First-principles data

FeSi (P63/mmc), started as wurtzite by CHGNet 0.3.0 (machine-learned potential) → volume 14 A^3/atom
BaO3Ti (#38), +3.6% biaxial strain in the (001) plane by DFT (LDA) → volume 13 A^3/atom; vs experiment: unstrained BaO3Ti (Amm2): volume = 12.87 Å³/atom (diffraction)
Pb2FeTaO6 (Fm-3m), no spin by DFT (r2SCAN) → volume 12 A^3/atom
C14 Laves phase Fe2Nb (#194), +1% biaxial strain in the (0001) plane by PET-OMat-S (machine-learned potential) → volume 13 A^3/atom
AlAsP2Sb2 (#156) by DFT-PBE → volume 30 A^3/atom
Au6K4NiPb2 (#166) by DFT-PBE → volume 31 A^3/atom
AlInN8Sc6 (#47), +0.75% uniaxial strain along [100] by PET-OMat-S+D3(BJ) (machine-learned potential) → volume 11 A^3/atom
AgGaSeTe (Cc) by DFT-PBEsol → volume 27 A^3/atom